ilmenite CdSnO₃ / DFT-LDA / theoretical widest gap near the Fermi level 1.131 eV / theoretical gap between filled and empty levels 1.131 eV [observed: band gap 3.07 eV (ilmenite)]
Cs3ReO4 (I-42m), Ba substituting for Cs (site 1 of 2), 1 in 12 / DFT (r2SCAN) / theoretical widest gap near the Fermi level 1.485 eV / theoretical gap between filled and empty levels 0.000 eV
Mg2 S1 Se2 Zn1 (Cmc2₁, #36) / optB86b-vdW / theoretical widest gap near the Fermi level 2.405 eV / theoretical gap between filled and empty levels 2.405 eV
tetradymite-type Sb₂SeTe₂ (R-3m, #166), Al-for-Sb substitution, substituted fraction x = 1/14 / optB88-vdW / theoretical widest gap near the Fermi level 0.393 eV / theoretical gap between filled and empty levels 0.393 eV [observed: undoped Sb2SeTe2 (R-3m): band gap 0.34 eV (296 K, optical transmission)]
Cd7ZnS8 (Amm2), P substituting for S (site 1 of 6), 1 in 16 / hybrid DFT (HSE06) (remark: doubtful: the k-mesh, or the interpolation on it, may be too coarse) / theoretical widest gap near the Fermi level 1.374 eV / net spin moment of the cell 1 μB / largest spin moment on one atom 0.411 μB
pyrite-type SiN₂ / DD-PBE0 / theoretical widest gap near the Fermi level 6.949 eV / theoretical gap between filled and empty levels 6.949 eV
BaWO4 (P21/m), S substituting for O (site 2 of 3), 1 in 16 / DD-r2SCANH / theoretical widest gap near the Fermi level 4.378 eV / theoretical gap between filled and empty levels 4.378 eV
Cd2 N1 O7 Sn4 Zn2 (P1, #1), near pair / B3LYP / theoretical widest gap near the Fermi level 1.865 eV / theoretical gap between filled and empty levels 1.865 eV
K1 La1 O6 Ti2 (P4/mmm, #123), N-for-O substitution (site 3 of 3), 16.7% N-doped / hybrid DFT (HSE06) / theoretical widest gap near the Fermi level 1.364 eV / theoretical gap between filled and empty levels 0.000 eV / net spin moment of the cell 1 μB / largest spin moment on one atom 0.613 μB
stannite-type Cu₂ZnGeSe₄, Te-for-Cu substitution, substituted fraction x = 1/10 / hybrid DFT (HSE06) / theoretical widest gap near the Fermi level 0.254 eV / theoretical gap between filled and empty levels 0.000 eV [observed: undoped Cu2ZnGeSe4 (phase not stated): band gap 1.6 eV (direct)]
Cd4HgZnTe6 (R3), As substituting for Te (next to 4 Cd), 1 in 12 / hybrid DFT (HSE06) / theoretical widest gap near the Fermi level 1.132 eV / theoretical gap between filled and empty levels 0.000 eV
ordered Cd₀.₅Zn₀.₅S (Cm, #8), neutral Cd vacancy (site 2 of 2), simulation box of 32 atoms / r2SCAN+rVV10 (remark: doubtful: the moment doesn't fit the electron count, so bands are partly filled on this k-mesh) / theoretical widest gap near the Fermi level 1.870 eV / theoretical gap between filled and empty levels 0.000 eV
Al2 Ga4 N5 P1 (R3, #146), neutral N vacancy (site 1 of 3), simulation box of 24 atoms / hybrid DFT (HSE06) / theoretical widest gap near the Fermi level 1.238 eV / theoretical gap between filled and empty levels 0.974 eV / net spin moment of the cell 1 μB / largest spin moment on one atom 0.070 μB
wolframite-type NiMoO₄ / HSEsol (remark: not the ground state) / theoretical widest gap near the Fermi level 2.727 eV / theoretical gap between filled and empty levels 2.727 eV / largest spin moment on one atom 1.723 μB [observed: band gap 1.7 eV (polycrystal, 295 K, optical reflectance edge); NiMoO4 (C2/m): ordered moment 1.45 μB (for Ni, 1.5 K, neutron powder diffraction)]
Ag1 Ga2 I1 S3 (P1, #1), neutral Ag vacancy, simulation box of 35 atoms / hybrid DFT (HSE06) / theoretical widest gap near the Fermi level 2.200 eV / theoretical gap between filled and empty levels 0.000 eV
trigonal LiNbO₃ / hybrid DFT (HSE06) / theoretical widest gap near the Fermi level 5.128 eV / theoretical gap between filled and empty levels 5.128 eV [observed: optical gap 3.8 eV (optical absorption)]